Computed values

| compound | space group | case | functional | remark | result | expt. |
|---|---|---|---|---|---|---|
| MgCuP | F-43m | neutral Cu-on-Mg antisite, 24-atom cell | DD-r²SCANH | - | theoretical largest spacing between adjacent energy levels near the Fermi level 1.051 eV; theoretical gap between the highest occupied and lowest unoccupied levels 0.000 eV | - |
| Na3Ca3AlP4 | #186 | - | HSE06 | - | theoretical largest spacing between adjacent energy levels near the Fermi level 1.914 eV; theoretical gap between the highest occupied and lowest unoccupied levels 1.914 eV | - |
| M-type lutetium tantalate | #15 | Mn substitutional on Lu, 1 out of 4 | HSE06 | - | theoretical largest spacing between adjacent energy levels near the Fermi level 2.916 eV; theoretical gap between the highest occupied and lowest unoccupied levels 2.916 eV; total spin moment ms of the cell 4 μB; maximum local spin moment 3.507 μB | - |
| NaCr5Se8 | #12 | - | HSE06 | - | theoretical largest spacing between adjacent energy levels near the Fermi level 0.802 eV; theoretical gap between the highest occupied and lowest unoccupied levels 0.802 eV; maximum local spin moment 3.171 μB | - |
| CaIn2PbCl6 | #146 | neutral In self-interstitial, 30-site supercell | r2SCAN | - | theoretical largest spacing between adjacent energy levels near the Fermi level 0.631 eV; theoretical gap between the highest occupied and lowest unoccupied levels 0.425 eV | - |
| Cs2PtF4Cl2 | I4/mmm | K substituting for Cs, 1 in 8 | HSE06 | - | theoretical largest spacing between adjacent energy levels near the Fermi level 3.511 eV; theoretical gap between the highest occupied and lowest unoccupied levels 3.511 eV | - |
| cubic boron phosphide | - | - | DSH | - | theoretical largest spacing between adjacent energy levels near the Fermi level 2.040 eV; theoretical gap between the highest occupied and lowest unoccupied levels 2.040 eV | band gap 2.0 eV (298 K) |
| In6As5Sb | #115 | Zn substitutional on In (site 3 of 3), 4.17% Zn substitution | HSE06 | - | theoretical largest spacing between adjacent energy levels near the Fermi level 0.232 eV; theoretical gap between the highest occupied and lowest unoccupied levels 0.000 eV | - |
| ordered Rb2S0.5Se0.5 | #123 | neutral missing S atom, 48-site supercell | r²SCAN+rVV10 | - | theoretical largest spacing between adjacent energy levels near the Fermi level 1.714 eV; theoretical gap between the highest occupied and lowest unoccupied levels 0.646 eV | - |
| CdZnSSe | #115 | Te substitutional on S, 1 out of 8 | r2SCAN | - | theoretical largest spacing between adjacent energy levels near the Fermi level 1.395 eV; theoretical gap between the highest occupied and lowest unoccupied levels 1.395 eV | Cd0.5Zn0.5S0.5Se0.5 (wurtzite, P63mc): band gap 2.43 eV (film, 300 K, optical transmission) |
| Ag2Cr3TaS8 | R-3m | - | HSEsol | - | theoretical largest spacing between adjacent energy levels near the Fermi level 0.517 eV; theoretical gap between the highest occupied and lowest unoccupied levels 0.517 eV; maximum local spin moment 3.010 μB | - |
| Cd4Hg2S3Se3 | #25 | I substitutional on Se (site 1 of 3), 1 out of 6 | r²SCAN+rVV10 | - | theoretical largest spacing between adjacent energy levels near the Fermi level 0.460 eV; theoretical gap between the highest occupied and lowest unoccupied levels 0.000 eV | - |
| SrCaSSe | #160 | neutral S-on-Se antisite, 28-site supercell | HSE06 | - | theoretical largest spacing between adjacent energy levels near the Fermi level 3.191 eV; theoretical gap between the highest occupied and lowest unoccupied levels 3.191 eV | - |
| SiS (silicon monosulfide) | - | neutral missing S atom in a sheet, 48-site supercell | HSE06 | - | theoretical largest spacing between adjacent energy levels near the Fermi level 1.055 eV; theoretical gap between the highest occupied and lowest unoccupied levels 1.055 eV | - |
| Ga3P2As | #21 | neutral Ga-on-P antisite (site 3 of 3), 24-site supercell | SCAN+rVV10 | - | theoretical largest spacing between adjacent energy levels near the Fermi level 0.607 eV; theoretical gap between the highest occupied and lowest unoccupied levels 0.000 eV | - |
| MgCN2 (magnesium cyanamide) | #166 | Ni substitutional on Mg, 1 out of 16 | HISS | - | theoretical largest spacing between adjacent energy levels near the Fermi level 5.062 eV; theoretical gap between the highest occupied and lowest unoccupied levels 5.062 eV; total spin moment ms of the cell 2 μB; maximum local spin moment 1.733 μB | - |
| Ca2Ga2O5 | #46 | S substitutional on O (6-fold site), 1 out of 20 | HSE06 | - | theoretical largest spacing between adjacent energy levels near the Fermi level 3.369 eV; theoretical gap between the highest occupied and lowest unoccupied levels 3.369 eV | - |
| Rb2TeAt6 | I4/m | neutral Te-on-At antisite (5-fold site), 36-atom cell | M08-HX | doubtful | theoretical largest spacing between adjacent energy levels near the Fermi level 3.092 eV | - |
| SnBr2 (tin(II) bromide) | #62 | - | HSE06 | - | theoretical largest spacing between adjacent energy levels near the Fermi level 3.144 eV; theoretical gap between the highest occupied and lowest unoccupied levels 3.144 eV | band gap 3.5 eV (single crystal, 300 K, optical absorption) |
| orthorhombic MgGeN2 | Pna21 | - | LAK | - | theoretical largest spacing between adjacent energy levels near the Fermi level 3.773 eV; theoretical gap between the highest occupied and lowest unoccupied levels 3.773 eV | MgGeN2 (Pna21): band gap 4.28 eV (film, optical transmittance) |
| MgZrTiO5 | #8 | - | MS1 | - | theoretical largest spacing between adjacent energy levels near the Fermi level 3.538 eV; theoretical gap between the highest occupied and lowest unoccupied levels 3.538 eV | - |
| CdZn3S2Se2 | #115 | - | HLE17 | - | theoretical largest spacing between adjacent energy levels near the Fermi level 2.317 eV; theoretical gap between the highest occupied and lowest unoccupied levels 2.317 eV | - |
| CaMgTi2O6 | R3 | Ga substituting for Mg, 1 in 4 | HSE06 | - | theoretical largest spacing between adjacent energy levels near the Fermi level 4.725 eV; theoretical gap between the highest occupied and lowest unoccupied levels 0.256 eV; total spin moment ms of the cell 1 μB; maximum local spin moment 0.156 μB | - |
| SrAl4O7 (strontium dialuminate) | #15 | Ba substitutional on Sr, 1 out of 4 | TASK | - | theoretical largest spacing between adjacent energy levels near the Fermi level 6.364 eV; theoretical gap between the highest occupied and lowest unoccupied levels 6.364 eV | SrAl4O7 (C2/c): optical gap 5.11 eV (powder, doped with 15% Dy3+, combustion synthesis, UV absorption) |